With r²SCAN, we obtain for K2AuBi (Cmcm) a formation energy of -0.52 eV/atom. With SG4, we obtain for BaSrBiTaO6 (R3) (remark: doubtful: it includes the strain energy of another functional's geometry) an energy of mixing from Ba2BiTaO6 and Sr2BiTaO6 in the R-3 structure of 3.564 meV/atom. Calculations on LaCuAlSi2 (I-4m2) with r²SCAN yield a density of 5.230 g/cm³, a mean distance to the nearest neighbour of 2.629 Å, a lattice constant a of 4.123 Å, a lattice constant c of 10.67 Å and a mean distance from the La site to its 16 nearest neighbours of 3.270 Å. With WC, we obtain for BaSr2O3 (Immm) a computed band gap of 2.35 eV. Calculations on V2In2N (R-3m) with PET-MAD-S 1.6 (machine-learned potential) yield a shear modulus (Hill average) of 54.21 GPa, a Young's modulus (Hill average) of 139.6 GPa, an elastic constant C11 of 170.4 GPa, an elastic constant C12 of 88.64 GPa, an elastic constant C13 of 58.90 GPa and an elastic constant C33 of 233.8 GPa. Calculations on VNi3Se4 (P-43m) with r²SCAN yield a volume of 19.7 Å³/atom. With r²SCAN, we obtain for TiRhPtAu (Pmmm) a lowest optical phonon at the zone centre (negative if imaginary) of 76.67 cm⁻¹. With r2SCAN+SOC, we obtain for Sr2Mg2PdPtSi4 (C222) (+0.75% equibiaxial strain in (100)) a density of states within about 0.2 eV of the Fermi level of 0.307 states/eV per atom, an energy relative to the unstrained cell of 1.184 meV/atom and a mean in-plane stress, positive in tension of 1.291 GPa. With rSCAN, we obtain for SnGe (F-43m) (-2.25% biaxial strain in the (110) plane) a density of states within about 0.2 eV of the Fermi level of 0.017 states/eV per atom, an energy relative to the unstrained cell of 11.81 meV/atom and a mean in-plane stress, positive in tension of -2.859 GPa. Calculations on rutile germanium dioxide (P42/mnm) ([001], [100] shear strain component = +5.4%) with r²SCAN yield an energy relative to the unstrained cell of 13.37 meV/atom and a shear stress of 8.490 GPa. With GGA-PBEsol, we obtain for infinite-layer SrCuO2 (P4/mmm) (uniaxial strain ∥ [100]: +2.25%, transverse dimensions constant) a density of states within about 0.2 eV of the Fermi level of 0.183 states/eV per atom, a mean Fermi velocity of 6.631 10⁵ m/s, an energy relative to the unstrained cell of 5.159 meV/atom and a uniaxial stress, positive in tension of 5.460 GPa. With LDA, we obtain for 2H-gallium phosphide (+1% equibiaxial strain in (11-20)) a volume of 20.0 Å³/atom. In the lab, unstrained GaP (F-43m) shows a volume of 20.24 Å³/atom (diffraction).